When In3PAs2 [Cmc2_1] is calculated with DFT (LDA) (remark: doubtful: it includes the strain energy of another functional's geometry), the E_f is -0.19 eV atom⁻¹.
We ran hybrid DFT (HSE06) on Sc4Zn3CuSn4 [Imm2] and found that its E_f is -0.50 eV atom⁻¹.
We ran DSH+SOC on BaSrSn2N4 [I-4] (+0.5% uniaxial strain along [110]) and found that its calculated smallest direct gap is 2.684 eV.
We ran DFT (r2SCAN) on LaRhNiGa2 [I-4m2] and found that its average DOS within approximately ±0.2 eV of the Fermi level is 0.679 states/eV per atom, its orientationally averaged unscreened plasma frequency is 4.311 eV, its unscreened plasma energy in the basal plane is 3.491 eV, its Drude plasma frequency for light polarized along c is 5.601 eV, its ⟨ρλ⟩ (orientational average) is 12.87 10⁻¹⁶ Ω m² and its basal-plane ρλ is 17.32 10⁻¹⁶ Ω m².
When Hf4NiSi [I422] is calculated with DFT (r2SCAN), the ρ(300 K) is 104.6 μΩ cm.
When HfZrTa2Se8 [C2/m] is calculated with rVV10, the E_f is -0.98 eV atom⁻¹.
When Hf3ZrSn2 [P-4m2] (-0.5% (001) biaxial strain) is calculated with DFT (r2SCAN), the volume per atom is 22.3 Å^3/atom.
When Cs3NaTe [Pm-3m] is calculated with DFT-PBEsol, the volume per atom is 78.1 Å^3/atom.
When Ta3NbAs4 [C2] is calculated with B3LYP, the volume per atom is 17.9 Å^3/atom.
We ran DFT (r2SCAN) on Cd3Be2SSe4 [R3m] and found that its CBM effective mass is 0.17 m0.
We ran SOGGA11 on HfZrN2Se [C2/m] and found that its maximum zone-centre vibrational frequency of the computational cell is 681.3 cm⁻¹.
When WV2S2Se4 [Cm] (constrained to the WMo2S2Se4 lattice) is calculated with DFT (LDA), the net magnetic moment μ is 0.00 μB per atom.
We ran DFT-PBEsol on Mg3Zn3S2Se4 [Cm] and found that its volume per atom is 23.1 Å^3/atom.
We ran HSE12s on MoPd3 [P6_3/mmc] and found that its average DOS within approximately ±0.2 eV of the Fermi level is 0.644 states/eV per atom, its isotropic shear modulus μ (Hill approximation) is 79.92 GPa, its aggregate Young's modulus Y (VRH) is 214.9 GPa, its C11 is 356.2 GPa, its C12 is 209.3 GPa and its C13 is 137.4 GPa.
We ran DFT (r2SCAN) on Ag2AuCu [P4/mmm] and found that its average DOS within approximately ±0.2 eV of the Fermi level is 0.257 states/eV per atom, its ⟨vF⟩ is 10.42 10⁵ m/s, its orientationally averaged unscreened plasma frequency is 8.701 eV, its unscreened plasma energy in the basal plane is 8.818 eV, its Drude plasma frequency for light polarized along c is 8.461 eV and its ⟨ρλ⟩ (orientational average) is 8.634 10⁻¹⁶ Ω m².
When SrAl2S2Se2 [Cccm] (constrained to the SrGa2S2Se2 lattice) is calculated with DFT (r2SCAN), the average nearest-neighbour interatomic distance is 2.435 Å and the avg. NN distance at the Al site (4 neighbors) is 2.338 Å.
We ran SevenNet-l3i5 (machine-learned potential) on Ta2ZrGe6 [C222] (remark: without LO-TO splitting) and found that its highest Γ-point phonon frequency is 265 cm⁻¹.
When Cs2SeF2Cl4 [I4/mmm] is calculated with rMS-RPBEl, the E_f is -1.44 eV atom⁻¹.
We ran PET-OMAD-S (machine-learned potential) on CdZn5S5Se [P3m1] (remark: without LO-TO splitting) and found that its highest Γ-point phonon frequency is 346 cm⁻¹.
We ran r²SCAN+rVV10 on ε-indium monoselenide (uniaxially strained by +1% along [11-20]) and found that its calculated smallest direct gap is 0.729 eV. Experimentally, unstrained InSe (P-6m2) has a band gap of 1.31 eV (4 K, near-band-edge photoluminescence peak).
When Y2Sc2InN5 [R3m] is calculated with PET-OMat-S (machine-learned potential), the isotropic shear modulus μ (Hill approximation) is 105.7 GPa, the aggregate Young's modulus Y (VRH) is 261.7 GPa, the C11 is 325.4 GPa, the C12 is 97.65 GPa, the C13 is 80.82 GPa and the C33 is 330.3 GPa.
When Zr3O [R-3c] (constrained to the Zr3N lattice) is calculated with DFT (LDA), the average DOS within approximately ±0.2 eV of the Fermi level is 0.459 states/eV per atom.
When Ga2GeTe [I-42d] is calculated with PET-MAD-S 1.6 (machine-learned potential), the min. optical phonon freq. at Γ (imag. as negative) is 63.89 cm⁻¹, the average κL at room temperature is 10.07 W/(m·K), the basal-plane (⊥ c) lattice thermal conductivity at room temperature is 10.18 W/(m·K), the κph ∥ c at room temperature is 9.853 W/(m·K) and the isotopically pure lattice thermal conductivity κ_pure at room temperature, averaged over x, y and z is 10.34 W/(m·K).
We ran PET-OMat-S (machine-learned potential) on Cu3AlNi2O6 [C2/m] and found that its volume per atom is 10.8 Å^3/atom.
When Z-phase TaCrN is calculated with r²SCAN+rVV10 (remark: doubtful), the average DOS within approximately ±0.4 eV of the Fermi level is 0.306 states/eV per atom.
We ran DFT (LDA) on Ta4GaC2As [P-6m2] and found that its E_f is -0.61 eV atom⁻¹.
When MoCuAl [Imma] is calculated with optB88-vdW (remark: doubtful: it includes the strain energy of another functional's geometry), the E_f is -0.12 eV atom⁻¹.
When VAu [P4/nmm] (under 4 GPa) is calculated with MACE-MPA-0 (machine-learned potential), the min. optical phonon freq. at Γ (imag. as negative) is 87.07 cm⁻¹.
When CaIrGaMg [R3m] is calculated with hybrid DFT (HSE06), the calculated bandgap is 0.00 eV.
When alpha-LaS2 [P21/c] is calculated with LAK, the calculated bandgap is 1.19 eV.
When CoTe5 [P2/m] (under 3 GPa) is calculated with BEEF-vdW (remark: without LO-TO splitting), the highest Γ-point phonon frequency is 218 cm⁻¹.
We ran DFT (r2SCAN) on BiGaS3 [P21/m] and found that its ρ_calc is 4.672 g/cm³, its average nearest-neighbour interatomic distance is 2.382 Å, its unit-cell parameter a is 5.612 Å, its cell parameter along the b axis is 3.898 Å, its unit-cell parameter c is 12.36 Å and its conventional unit cell angle β is 99.86 °.